- monoclinic LaYTa2O8 (P2, monoclinic), +2.4% biaxial strain in the (001) plane, other dimensions held: MGGAC computed smallest direct gap 4.857 eV
- Ru2CuAl3 (Cmmm): GGA-PBEsol (remark: without LO-TO splitting) top optical phonon 391 cm-1
- monoclinic Sc4AsSb2Bi (P2/m, monoclinic): HSE06 volume 24.4 Å³/atom
- Mg2HgO3 (R-3m): r²SCAN+D3(BJ)-ATM computed smallest direct gap 2.548 eV
- Hf3TiBi2P2 (P3m1): PET-OMAD-S (machine-learned potential) elastic constant C44 100.2 GPa, Poisson's ratio (Hill average) 0.279, longitudinal speed of sound in a polycrystal 4.201 km/s, transverse speed of sound in a polycrystal 2.326 km/s, elastic Debye temperature 283.7 K
- orthorhombic RbNa2H3 (Immm, orthorhombic), +1.5% uniaxial strain along [001], other dimensions held: rSCAN energy relative to the unstrained cell 0.230 meV/atom, uniaxial stress, positive in tension 0.519 GPa
- orthorhombic ordered Ga0.5In0.5SbTe3 (Imm2, orthorhombic): GGA-PBEsol bulk modulus 51 GPa
- monoclinic CsRb3AuICl2 (Pm, monoclinic): MACE-MPA-0+D3(BJ) (machine-learned potential) shear modulus (Hill average) 6.12 GPa, Young's modulus (Hill average) 16.09 GPa, Poisson's ratio (Hill average) 0.314, longitudinal speed of sound in a polycrystal 2.389 km/s, transverse speed of sound in a polycrystal 1.243 km/s, elastic Debye temperature 120.0 K
- CaAlNi4 (F-43m): GGA-PBEsol bulk modulus 140 GPa
- hexagonal ordered Li3As0.5P0.5 (P-6m2, hexagonal), 1 + 1 superlattice: PET-OMat-S (machine-learned potential) volume 15.3 Å³/atom
- rhombohedral Lu2BiPO6 (R3m, rhombohedral): DSH computed band gap 5.25 eV
- TiFe2Ga (Fm-3m): r²SCAN (remark: doubtful) lattice constant a 5.962 Å, density 7.187 g/cm³, mean distance to the nearest neighbour 2.582 Å; vs experiment: a = 5.854 Å (diffraction)
- tetragonal AgPd2Sn (P4/mmm, tetragonal): PBEsol+DMFT largest lasting moment of a d shell in the paramagnet 0.016 μB, largest instantaneous moment of a d shell 0.643 μB, mass enhancement of the quasiparticles 1.014
- tetragonal LuTaO4 (lutetium tantalate) (I4_1/a, tetragonal): r²SCAN static permittivity 22.0; vs experiment: LuTaO4 (M'-type fergusonite, P2/a, P2/c): static permittivity 16.2 (ceramic, 300 K, infrared reflectivity fit)
- La3In2Ga (P-3m1), +1.5% uniaxial strain along [11-20], other dimensions held: HSE06 (remark: without LO-TO splitting) top optical phonon 146 cm-1
- La4PAsSb2 (P2/m), +1% uniaxial strain along [001], other dimensions held: PET-OMat-S (machine-learned potential) lowest optical phonon at the zone centre (negative if imaginary) 65.30 cm⁻¹
- RbBaSrTlI6 (R3): vdW-DF2 volume 54.4 Å³/atom
- tetragonal SrCu2O2 (I4_1/amd, tetragonal), -1% uniaxial strain along [001]: r²SCAN lattice constant a 5.487 Å, lattice constant c 9.697 Å, density 5.613 g/cm³, mean distance to the nearest neighbour 1.948 Å, shortest distance from Sr to its first shell of neighbours 2.427 Å, longest distance from Sr to its first shell of neighbours 2.744 Å; vs experiment: unstrained SrCu2O2 (I41/amd): a = 5.48 Å (single crystal, X-ray diffraction), density 5.51 g/cm³ (single crystal, direct density measurement)
- Ta2V3 (Fmmm), at 12 GPa: rev-vdW-DF2 volume 14.4 Å³/atom
- SnGeS2 (Pm): rVV10 (remark: doubtful: the gap is so narrow that the bands may be inverted) hole mass (harmonic mean over directions) 0.310 m_e
- rhombohedral CaBi2TiO6 (R3, rhombohedral): GGA-PBEsol mean electronic relative permittivity 6.301, long-wavelength refractive index (mean over directions) 2.510, birefringence (extraordinary less ordinary index) -0.149
- orthorhombic WTiSiGe (Pmm2, orthorhombic): r²SCAN density of states within about 0.2 eV of the Fermi level 0.365 states/eV per atom
- tetragonal HfMnAu4 (P4/mmm, tetragonal), at 8 GPa: r²SCAN change in volume -4.664 %
- Bi3O4Cl (P4/mmm), on the lattice of Bi3O4Br: GGA-PBEsol lowest optical phonon at the zone centre (negative if imaginary) 50.70 cm⁻¹, mean electronic relative permittivity 6.296, long-wavelength refractive index (mean over directions) 2.509, birefringence (extraordinary less ordinary index) -0.180
- CoNi3Pt2 (P3m1): GGA-PBEsol net moment 0.71 μB/atom
- cubic InRhPdZn (F-43m, cubic): r²SCAN density of states within about 0.2 eV of the Fermi level 0.467 states/eV per atom, mean Fermi velocity 5.596 10⁵ m/s
- KRbGa2Te4 (I422): r²SCAN volume 33.7 Å³/atom
- Ta3AsP2 (P-6m2): GGA-PBEsol density of states within about 0.2 eV of the Fermi level 0.155 states/eV per atom, shear modulus (Hill average) 127.6 GPa, Young's modulus (Hill average) 317.3 GPa, elastic constant C11 294.3 GPa, elastic constant C12 118.9 GPa, elastic constant C13 163.5 GPa
- tetragonal Sc3CoRuNi (I4/mmm, tetragonal): GGA-PBEsol longitudinal speed of sound in a polycrystal 5.869 km/s, transverse speed of sound in a polycrystal 3.151 km/s, elastic Debye temperature 422.7 K
- tetragonal NbAu4 (I4/m, tetragonal): HISS volume 17.2 Å³/atom
- tetragonal Ta3In (P4/mmm, tetragonal), +2.4% biaxial strain in the (100) plane, other dimensions held: GGA-PBEsol lowest optical phonon at the zone centre (negative if imaginary) 99.47 cm⁻¹
- rhombohedral ordered Mg0.5Zn0.5S0.5Se0.5 (R3m, rhombohedral), at 1 GPa: GGA-PBEsol (remark: without LO-TO splitting) top optical phonon 388 cm-1